Calculated properties

Calculations on the (001) facet of ZrGeSb [P4/nmm, tetragonal] with PET-MAD, on structures that it relaxed and DFT didn't (remark: on (001), nearest to Sb) yield a MLIP activation barrier Ea for NH3 dissociation from the gas phase at MLIP-optimized geometries of 0.82 eV, an energy barrier for NH3(ads) dissociation from a machine learning force field (MLFF), with structures optimised by the same model of 1.45 eV, an energy of the NH3 dissociation transition state, optimised and evaluated with a machine-learned interatomic potential of 0.82 eV and a NH3 dissociation final-state energy EFS (adjacent fragments, ML potential energies and geometries) of 0.35 eV.

With r2SCAN+D4, we obtain for FeOCl-type titanium nitride iodide a sliding barrier ΔE_slide of 3.23 meV/Å^2 and a barrier height for layer gliding (at the higher-barrier gap where there are two) of 3.23 meV/Å^2.

With VASP (PBE), we obtain for P in Si(001) at −4% strain under Sb at Δμ = −0.55 eV a surface formation energy of 0.990 J m⁻², a potential at the clearing threshold of -0.771 eV and a distance in chemical potential to a phase boundary of 0.22 eV.

With DFT (r2SCAN), we obtain for the (100) surface of LiIr2Al [Fm-3m] a surface formation energy of 2.27 J m⁻².

With DFT (r2SCAN), we obtain for HoTcSi [Pnma] (remark: 4f moments left out) a magnetization M of 0.00 Bohr magnetons per atom.

Calculations on Tl2TeI4 [I4/mmm, tetragonal] with r2SCAN+rVV10 yield a mass density of 6.02 g cm⁻³, an E_compound − E_competing phases of 44 meV per atom and a cohesive energy of 2.30 eV/atom.

With PET-MAD, by classical dynamics, we obtain for KBiF4 [I41/amd] (element: F, temperature: 800, vacancies: 0) a log10 of the F tracer diffusivity (or its upper bound) at 800 K in the defect-free crystal from universal MLIP molecular dynamics of -4.81 cm²/s, a base-10 logarithm of the fluorine ionic conductivity (or its upper limit) in the pristine crystal at 800 K from molecular dynamics with a universal interatomic potential of 0.42 S/cm and an Arrhenius activation energy of F diffusivity in the defect-free lattice from MD with a universal interatomic potential of 0.20 eV.

With DFT (r2SCAN), we obtain for the (310) surface of Y2MgNi2 [P4/mbm] (no spin) a surface formation energy of 1.24 J m⁻².

Calculations on SrZn2P2 [P-3m1, trigonal] with DFT (r2SCAN) yield a mass density of 4.55 g cm⁻³, an E_compound − E_competing phases of -98 meV per atom and a cohesive energy of 3.14 eV/atom.

With r2SCAN+rVV10, we obtain for tetragonal lithium metaborate an atomic volume of 7.1 Å³/atom. As measured, LiBO2 (P21/c) has a volume of 9.26 Å³/atom (diffraction).

With our DFT code (r2SCAN), we obtain for potassium-doped SnS with a dopant concentration of 10^18.75 cm⁻³, grown at 480 °C and anion share 1 (remark: in holes, at the solubility limit) a base-10 logarithm of the doping limit per cm³ of 20.01.

Calculations on Li11Ta3O12F2 [C2/m, monoclinic] with r2SCAN+rVV10 yield a ΔHf of -2.81 eV/atom.